Simulation summary

formula, symmetry, system, theory, remark, result, measured
Ga5Al2As6Sb, R3m, "point defect Mg(Al) (next to 4 As), 1 of 6 replaced", DFT (r2SCAN), -, lattice constant a 4.064 Å; lattice constant c 69.99 Å; mean distance from the doped site to its 4 nearest neighbours 2.566 Å; change in volume per atom 0.648 %, -
SrAgBi, F-43m, -, DFT (r2SCAN), -, lattice constant a 7.158 Å; density 7.326 g/cm³; mean distance to the nearest neighbour 3.099 Å; shortest distance between two atoms 3.099 Å, -
NaRuF6, C2, -, DFT (PBEsol), -, lattice constant a 5.222 Å; lattice constant b 9.036 Å; lattice constant c 4.980 Å; density 3.364 g/cm³; mean distance to the nearest neighbour 1.921 Å; mean distance from Ru to its 6 nearest neighbours 1.863 Å, -
nickel(II) chromite, I4_1/amd, "point defect In(Ni), 1 of 4 replaced", DFT (PBEsol), "doubtful: the cells may be in different spin or electronic states, so their differences needn't come from the stated change", lattice constant a 5.928 Å; lattice constant c 8.213 Å; mean distance from the doped site to its 4 nearest neighbours 2.050 Å; change in volume per atom 4.272 %, -
CsKAgSb, Ama2, -, DFT (r2SCAN), -, lattice constant a 6.607 Å; lattice constant b 8.459 Å; lattice constant c 11.13 Å; density 4.288 g/cm³; mean distance to the nearest neighbour 3.219 Å; shortest distance between two atoms 2.698 Å, -
Pb3Sn3Se2Te4, P-1, -, DFT (PBEsol), -, lattice constant a 4.414 Å; lattice constant b 8.857 Å; lattice constant c 9.910 Å, -
Sc4HfN4, R-3m, -, DFT (r2SCAN), -, lattice constant a 3.201 Å; lattice constant c 39.37 Å, -
cinnabar-type cadmium(II) telluride, -, "point defect Ca(Cd), doped with 16.7% calcium", DFT (r2SCAN), -, lattice constant a 4.530 Å; lattice constant c 10.64 Å; mean distance from the doped site to its 4 nearest neighbours 3.178 Å; change in volume per atom 0.825 %, -
tungsten(IV) selenide, P-6m2, "point defect Ta(W) (site 1 of 3), 1 of 12 replaced", r²SCAN+rVV10, -, lattice constant a 3.319 Å; lattice constant c 26.25 Å; mean distance from the doped site to its 6 nearest neighbours 2.562 Å; change in volume per atom 0.051 %, -
ordered Hf0.75Zr0.25Se1.25Te0.75, P1, -, r²SCAN+D3(BJ), -, lattice constant a 3.826 Å; lattice constant b 6.650 Å; lattice constant c 13.58 Å, -
ZrRhZnIn, F-43m, "point defect W(Zr), 1 of 8 replaced", DFT (r2SCAN), -, lattice constant a 6.493 Å; mean distance from the doped site to its 8 nearest neighbours 2.651 Å; change in volume per atom -0.668 %, -
TiCrAs, P-62m, -, DFT (r2SCAN), -, lattice constant a 6.592 Å; lattice constant c 3.321 Å, -
K2ScInO4, P2/m, "point defect P(O) (next to 2 In and 1 Sc), 1 of 16 replaced", hybrid DFT (HSE06), -, lattice constant a 5.748 Å; lattice constant b 3.291 Å; lattice constant c 6.583 Å; mean distance from the doped site to its 3 nearest neighbours 2.570 Å; change in volume per atom 5.299 %, -
V15Co, Cmmm, "point defect Mn(V) (site 2 of 7), doped with 3.33% manganese", DFT (r2SCAN), -, lattice constant a 5.904 Å; lattice constant b 8.447 Å; lattice constant c 8.255 Å; mean distance from the doped site to its 8 nearest neighbours 2.521 Å; change in volume per atom -0.811 %, -
LaNi4B, P-31m, "point defect Al(B), 1 of 6 replaced", DFT (r2SCAN), -, lattice constant a 5.087 Å; lattice constant c 7.065 Å; mean distance from the doped site to its 6 nearest neighbours 2.279 Å; change in volume per atom 2.466 %, -
In6Ga2PtO8, Fm-3m, -, hybrid DFT (HSE06), -, lattice constant a 10.02 Å; density 7.603 g/cm³; mean distance to the nearest neighbour 2.058 Å; mean distance from Ga to its 4 nearest neighbours 1.889 Å, "a = 10.013 Å (powder, diffraction)"
PtPS, P2_13, -, DFT (r2SCAN), -, lattice constant a 5.843 Å; density 8.597 g/cm³; mean distance to the nearest neighbour 2.217 Å; shortest distance between two atoms 2.133 Å, -
ordered Hg0.25Zn0.75S0.625Se0.375, R3m, "point defect Cl(Se) (site 1 of 3), 1 of 9 replaced", DFT (r2SCAN), -, lattice constant a 3.949 Å; lattice constant c 79.48 Å; mean distance from the doped site to its 4 nearest neighbours 2.610 Å; change in volume per atom 0.622 %, -
Y3Au2Zn3, -, "(010) film, about 10 Å thick (on the ordered crystal's own axes)", DFT (PBEsol), -, lattice constant a 4.419 Å; lattice constant b 14.44 Å; mean distance to the nearest neighbour 2.722 Å; height between the outermost atoms 8.134 Å, -
chalcopyrite magnesium silicon diphosphide, I-42d, "point defect Ge(P), 1 of 20 replaced", DFT (r2SCAN), -, lattice constant a 5.737 Å; lattice constant c 10.23 Å; mean distance from the doped site to its 2 nearest neighbours 2.362 Å; change in volume per atom 0.944 %, -
ordered In0.5Ga0.5N, Cm, "point defect Ge(In) (site 2 of 4), 1 of 8 replaced", DFT (r2SCAN), -, lattice constant a 22.50 Å; lattice constant b 3.338 Å; lattice constant c 5.835 Å; mean distance from the doped site to its 4 nearest neighbours 1.928 Å; change in volume per atom -1.109 %, -
Co2GaGe2, P-3m1, -, DFT (r2SCAN), -, lattice constant a 4.054 Å; lattice constant c 4.718 Å, -
BaRhPdBi2, P-1, "point defect Sb(Bi) (5-fold site), 1 of 12 replaced", DFT (r2SCAN), -, lattice constant a 4.911 Å; lattice constant b 4.924 Å; lattice constant c 10.58 Å; mean distance from the doped site to its 5 nearest neighbours 2.673 Å; change in volume per atom -0.595 %, -
GaAl2PSb2, P1, -, DFT (r2SCAN), -, lattice constant a 4.193 Å; lattice constant b 7.271 Å; lattice constant c 11.09 Å, -